Crystal; Symmetry; System; Method; Remark; Result; experimental value
Ga3V3N8; P-6; +2% biaxial strain in the (0001) plane; DFT-PBEsol; -; "strain energy Es 8.248 meV per atom; mean in-plane stress σ∥ (positive = tensile) 5.292 GPa"; -
Hf1 N2 Zr1; No. 187; -; DFT-PBE; doubtful; average vF 5.672 10⁵ m/s; -
InGa3O6; Cm; -; DFT-PBEsol; -; calculated band gap Eg 1.63 eV; (In0.25Ga0.75)2O3 (alloy): band gap 4.55 eV (PLD film)
GeSb2Te4; -; sheet, +0.75% biaxial strain in its plane; DFT-PBEsol; -; "average distance from each atom to its closest neighbor 2.958 Å; thickness between the outermost atoms 10.87 Å; minimum first-shell coordination distance d_min of Ge 2.809 Å; first-shell Ge bond distance (max.) 2.809 Å"; -
Mo1 Nb2 Si6; No. 21; -2.25% (001) biaxial strain; DFT-r2SCAN; -; atomic volume 13.6 A^3/atom; -
Co1 Mn1 Ni3 Pd3; No. 99; -1% uniaxial strain parallel to [001]; PET-OMat-S (machine-learned potential); -; atomic volume 12.9 A^3/atom; -
CdHgI4; P-4m2; -; r2SCAN+rVV10; -; orientationally averaged effective hole mass (harmonic average) 0.616 m0; -
GeI2; -; sheet; r2SCAN+D3(BJ); -; average two-dimensional elastic modulus E2D 27.21 N/m; -
Cl6 In1 K3; No. 225; at 1.5 GPa; HSE06@PBE; -; calculated Eg (direct) 5.341 eV; -
Mg1 N2 Si1; No. 166; -; DFT-r2SCAN; doubtful: it includes the strain energy of another functional's geometry; enthalpy of formation -1.08 eV/atom; -
Cd3 Cr4 F6 O6; No. 217; -; DFT-r2SCAN; -; magnetic moment 0.63 μB per atom; -
Au1 Cd2 Cu1 Pb2; No. 22; -1.5% uniaxial strain parallel to [001]; DFT-PBE; -; "DOS within ~0.2 eV of EF 0.353 states/eV per atom; strain energy Es 0.674 meV per atom"; -
Ge1 Hf1 O4; No. 65; -; DFT-PBE; -; "orientationally averaged effective hole mass (harmonic average) 1.742 m0; shear modulus (VRH average) 110.2 GPa; E_VRH 281.0 GPa; Poisson's ratio from the Hill-averaged bulk and shear moduli 0.274; aggregate compressional wave velocity VP 6.767 km s⁻¹"; -
cubic Laves phase LaIr2; -; -; DFT-r2SCAN; -; frequency of the lowest Γ-point optical mode (negative values denote imaginary frequencies) 58.76 1/cm; -
14H-SiC; P3m1; -0.8% uniaxial strain along [1-100]; EDIP (force field); -; "strain energy Es 0.804 meV per atom; σ (uniaxial, tension positive) -3.111 GPa"; -
Br2 Ge1 K1 P1; No. 187; at 1.5 GPa; DFT-PBE; -; "a-axis length 4.197 Å; lattice constant c 9.494 Å; density 3.468 g cm⁻³; average distance from each atom to its closest neighbor 2.689 Å; average P-site bond length (3 nearest neighbors) 2.423 Å"; -
Cr1 Mo2 N4 Nb1; No. 10; +2.25% uniaxial strain parallel to [100]; SCAN; -; calculated band gap Eg 0.00 eV; -
La1 O6 Ru1 Sc2; No. 146; -; DFT-PBEsol; -; "elastic stiffness coefficient c44 43.74 GPa; largest single-site spin moment (m_max) 0.592 μ_B"; -
Nb1 S1 Se1; -; atomically thin sheet; DFT-PBE; doubtful; work function φ 6.00 eV; -
alpha-ZrNBr; -; -1.6% (001) biaxial strain; PBE+D3(BJ); -; atomic volume 21.0 A^3/atom; unstrained ZrNBr (Pmmn): volume 21.37 Å³/atom (diffraction)
B2 SrCd; -; -; RPBE; -; atomic volume 35.9 A^3/atom; volume 32.07 Å³/atom (diffraction)
theta-Ni2Si; No. 194; -; DFT-r2SCAN; -; enthalpy of formation -0.49 eV/atom; Ni2Si (Pnma): formation enthalpy -33.6 kcal/mol (298 K)
In1 S1; No. 12; +1% biaxial strain in (001), no Poisson relaxation; revPBE+D3(BJ); -; frequency of the lowest Γ-point optical mode (negative values denote imaginary frequencies) 51.55 1/cm; -
Co1 Ni3; No. 166; -0.5% uniaxial strain parallel to [0001]; MEAM (force field); -; atomic volume 10.9 A^3/atom; -